C2NY6 (C2/m, monoclinic); HSE06; calculated bandgap 0.00 eV
Ba2CdTeO6 (Fm-3m), (110) surface, 5.9 Å film; r²SCAN; calculated bandgap 1.46 eV [experiment: bulk Ba2CdTeO6 (I4/m): band gap = 3.3 eV (powder, diffuse reflectance)]
Au4GeMg2S6Se2Si (Cm, monoclinic); HSE06; calculated bandgap 1.55 eV
Al2Ga2Rh3 (R-3m, rhombohedral); LDA; calculated bandgap 0.00 eV
(010) Rh5V surface (Cmmm, orthorhombic), film 11.2 angstroms in thickness; v2-sregTM; calculated bandgap 0.00 eV
(10-10) GaHf2N surface (P63/mmc, hexagonal), film 11.0 angstroms in thickness; HSE06; calculated bandgap 0.00 eV
(100) monoclinic hafnium oxide surface (P21/c, monoclinic), film 5.0 angstroms in thickness; HSE06; calculated bandgap 5.22 eV [experiment: bulk HfO2 (monoclinic, P21/c): band gap = 5.7 eV]
AlAsSSi (P3m1, trigonal), sheet, 1 ML; HSE06+D3; calculated bandgap 2.44 eV
Al4Ga2AsP5 (P1); r²SCAN; calculated bandgap 2.00 eV
(100) CuIr2Nb surface (I4/mmm, tetragonal), film 3.9 angstroms in thickness; HSE06; calculated bandgap 0.00 eV
Y2PdGa (Fm-3m), (110) surface, 7.4 Å film; r²SCAN; calculated bandgap 0.00 eV
As6Ba3Ir3Ni2Ru (F222, orthorhombic); r²SCAN; calculated bandgap 0.00 eV
AuCu2Zn (Pmm2), (110) surface, 8.7 Å film; HSE06; calculated bandgap 0.00 eV
(10-10) PbSSeSn surface (R-3m, rhombohedral), film 3.6 angstroms in thickness; WC; calculated bandgap 0.75 eV
Ag2BaGa2Mg2 (R-3m, rhombohedral); HISS; calculated bandgap 0.00 eV
MgCd3Se3Te (P3m1), (11-20) surface, 8.7 Å film; PBEsol; calculated bandgap 1.65 eV
PtSiTa (P21/m, monoclinic); HSE06; calculated bandgap 0.00 eV
(111) BCo6Ti2 surface (Fm-3m, cubic), film 8.4 angstroms in thickness; r²SCAN (remark: doubtful); calculated bandgap 0.00 eV
Cd4S3Te (R3m), (11-20) surface, 4.2 Å film; HISS+SOC; calculated bandgap 3.29 eV
InSn3, (0001) film, about 11 Å thick, with Al for the outermost In; HSE06; calculated bandgap 0.00 eV
O6Pb2SnTi (P4/mmm, tetragonal); HSE06; calculated bandgap 3.51 eV
S5SeSn2V (Cm, monoclinic); vdW-DF; calculated bandgap 0.00 eV
AsAuCa, (11-20) film, about 11 Å thick, orientation given in the ordered crystal's axes, with antimony in place of the outermost arsenic; PBEsol; calculated bandgap 0.00 eV
magnesium telluride (MgTe) (R-3m, rhombohedral); GW (G0W0 from r2SCAN); calculated bandgap 3.23 eV [experiment: MgTe (phase not stated): band gap = 3.6 eV]
CdFHO, (010) film, about 11 Å thick, orientation given in the ordered crystal's axes, with chlorine in place of the outermost fluorine; PBEsol; calculated bandgap 2.00 eV
NbV2C2 (R-3m); HSE06; calculated bandgap 0.00 eV
HfSe8Ti2V (P2/m, monoclinic), sheet, N = 2 layers; HISS; calculated bandgap 0.00 eV
MoSe4Ti (C2/m, monoclinic), sheet, 1 ML; HSE03; calculated bandgap 0.00 eV
BaAgSi (P63/mmc), (11-20) surface, 4.4 Å film; HISS; calculated bandgap 0.00 eV
europium(II) chloride (EuCl2) (Pnma, orthorhombic), (010)-oriented surface, film 4.4 angstroms in thickness; HSE06; calculated bandgap 3.63 eV
(11-20) CaSSeY surface (R3m, rhombohedral), film 7.9 angstroms in thickness; LDA; calculated bandgap 0.00 eV
CaCuRuSi2 (I-4m2, tetragonal); HSE03; calculated bandgap 0.00 eV